First-principles data

Cr2Tl (I4/mmm) (+1% uniaxial strain along [001]) was studied in PBEsol (remark: without LO-TO splitting), where its highest zone-center phonon equals 337 cm-1.
In3GaAl3P7 (R3m) was studied in MACE-MPA-0 (machine-learned potential) (remark: without LO-TO splitting), where its highest zone-center phonon equals 428 cm-1.
WNbO4 (Cmmm) (+4.5% biaxial strain in the (001) plane, other dimensions held) was studied in PET-MAD-S 1.6 (machine-learned potential) (remark: without LO-TO splitting), where its highest zone-center phonon equals 588 cm-1.
Within PET-OMAD-S (machine-learned potential), Ga2Nb (P6/mmm) (remark: without LO-TO splitting) is found to have a highest zone-center phonon of 223 cm-1.
SiTi (Fm-3m) (-1.5% biaxial strain in the (001) plane) was studied in PBEsol (remark: without LO-TO splitting), where its highest zone-center phonon equals 433 cm-1.
Within PET-OMat-S (machine-learned potential), manganese metagermanate (MnGeO3) (R3c) (remark: without LO-TO splitting) is found to have a highest zone-center phonon of 681 cm-1.
Within PET-OMAD-S (machine-learned potential), BVO (BiVO4) (Cmmm) (remark: without LO-TO splitting) is found to have a highest zone-center phonon of 655 cm-1. Measurements on BiVO4 (monoclinic scheelite (clinobisvanite), C2/c) find a highest zone-centre phonon of 826 cm⁻¹ (powder, Raman spectroscopy).
Within PET-MAD-S 1.6 (machine-learned potential), W3Mo3PtAg (Pmmm) (remark: without LO-TO splitting) is found to have a highest zone-center phonon of 220 cm-1.
Within PBEsol, silver(I) bromide (AgBr) (F-43m) (remark: without LO-TO splitting) is found to have a highest zone-center phonon of 115 cm-1. In experiments on AgBr (Fm-3m), the highest zone-centre phonon is 85 cm⁻¹ (25 K, far-infrared reflection).
yttrium monochloride (YCl) (P-3m1) was studied in r²SCAN+D3(BJ) (remark: without LO-TO splitting), where its highest zone-center phonon equals 280 cm-1.
Within PBEsol, PdIr2 (I4/mmm) (+0.8% biaxial strain in the (001) plane) (remark: without LO-TO splitting) is found to have a highest zone-center phonon of 195 cm-1.
Within PBEsol, tetragonal germania (+2.4% biaxial strain in the (001) plane, other dimensions held) (remark: without LO-TO splitting) is found to have a highest zone-center phonon of 761 cm-1. When unstrained GeO2 (rutile, P42/mnm) is measured, the highest zone-centre phonon is 870 cm⁻¹ (single crystal, B2g, Raman).
MoSiC2 (P63mc) (+2% biaxial strain in the (0001) plane, other dimensions held) was studied in MACE-MPA-0 (machine-learned potential) (remark: without LO-TO splitting), where its highest zone-center phonon equals 633 cm-1.
MgCdZn2O4 (Amm2) (+1.5% uniaxial strain along [010]) was studied in PBE (remark: without LO-TO splitting), where its highest zone-center phonon equals 555 cm-1.
Within PET-OMAD-S (machine-learned potential), Zn2Cd3S3Se2 (Cm) (remark: without LO-TO splitting) is found to have a highest zone-center phonon of 311 cm-1.
ZnCd2MgO4 (P3m1) was studied in SevenNet-0+D3(BJ) (machine-learned potential) (remark: without LO-TO splitting), where its highest zone-center phonon equals 566 cm-1.
Within CHGNet 0.3.0 (machine-learned potential), Ba2NiCrO6 (P4/mmm) (remark: doubtful: it relaxed to a cell whose proportions differ from the given one's by over 8%; without LO-TO splitting) is found to have a highest zone-center phonon of 540 cm-1.
WPt (P4/mmm) (-3% uniaxial strain along [110]) was studied in EAM (force field) (remark: without LO-TO splitting), where its highest zone-center phonon equals 150 cm-1.
silicon disulfide (SiS2) (P21/c) (+1.5% biaxial strain in the (100) plane, other dimensions held) was studied in PET-OMAD-S+D3(BJ) (machine-learned potential) (remark: without LO-TO splitting), where its highest zone-center phonon equals 592 cm-1. In the lab, unstrained SiS2 (bulk chain structure of edge-sharing tetrahedra, Ibam) shows a highest zone-centre phonon of 630 cm⁻¹ (Raman).
Al2PbTe4 (I422) was studied in PET-OMat-S (machine-learned potential) (remark: without LO-TO splitting), where its highest zone-center phonon equals 335 cm-1.
Within MACE-MPA-0 (machine-learned potential), Ba2ZrPbO6 (Fm-3m) (remark: without LO-TO splitting) is found to have a highest zone-center phonon of 712 cm-1.
Within PET-OMat-S (machine-learned potential), Al2AsSb (P3m1) (+4.5% uniaxial strain along [1-100]) (remark: without LO-TO splitting) is found to have a highest zone-center phonon of 338 cm-1.
indium monotelluride (InTe) (P-6m2) (+1.5% biaxial strain in the (0001) plane) was studied in PBE+D3(BJ) (remark: without LO-TO splitting), where its highest zone-center phonon equals 199 cm-1.
Within GFN1-xTB (tight binding), Ga2AlPAs2 (Pm) (remark: without LO-TO splitting) is found to have a highest zone-center phonon of 365 cm-1.